Simulation summary

r²SCAN gives Cu2GaAlTe4 [#82] a volume of 27.4 A^3/atom. HSE gives GeSiO4 [C2/c] a volume of 12.4 A^3/atom. r²SCAN+U gives Sr39LaCu15HgO64 [#5] a volume of 14.3 A^3/atom. r²SCAN predicts that Hf8Si5P4S [#63] has a volume of 17.2 A^3/atom. revTPSS gives Ni2HfGa [P63/mmc] a volume of 13.9 A^3/atom. In the lab, Ni2HfGa (Fm-3m) shows a volume of 13.81 Å³/atom (diffraction). r²SCAN gives Y8ON7 [#225] a volume of 14.5 A^3/atom. r²SCAN gives Ti2TaNbC4 [P63mc] a volume of 10.8 A^3/atom. r²SCAN gives Sr2PtGeO6 [#225] a volume of 11.8 A^3/atom. r²SCAN predicts that Nb3OsN [#204] has a volume of 14.8 A^3/atom. HSE gives TlGa8Al7As16 [I-42m] a volume of 23.3 A^3/atom. HSE06+D3 gives W4(N2)(N3Br)(N3)22 [#1] a volume of 16.0 A^3/atom. GGA-PBEsol predicts that HfNbC2 [#129] has a volume of 11.6 A^3/atom. r²SCAN predicts that Ba4Nb12O19 [#139] has a volume of 13.6 A^3/atom. r²SCAN+rVV10 gives Sn7H [P-3m1] a volume of 31.7 A^3/atom. r²SCAN predicts that Ni7Pt [#166] has a volume of 11.4 A^3/atom. r²SCAN+U predicts that Ba3HgMn2(SO4)6 [#149] has a volume of 14.5 A^3/atom. r²SCAN+rVV10 gives YAl3Te6 [P2/m] a volume of 33.1 A^3/atom. r²SCANh gives Mg31Ti8SnN32 [#1] a volume of 11.9 A^3/atom. r²SCAN gives La3B3N [R3m] a volume of 19.3 A^3/atom. HSE06+D3 gives SrCaPI [#160] a volume of 30.2 A^3/atom. r²SCAN predicts that Sn2GeO6 [#60] has a volume of 10.9 A^3/atom. r²SCAN predicts that LaNiN3 [#12] has a volume of 16.0 A^3/atom. r²SCAN predicts that CuAu8In7Se16 [#3] has a volume of 28.2 A^3/atom. r²SCAN+U predicts that CaGd15Ti15SiO48 [#1] has a volume of 11.7 A^3/atom.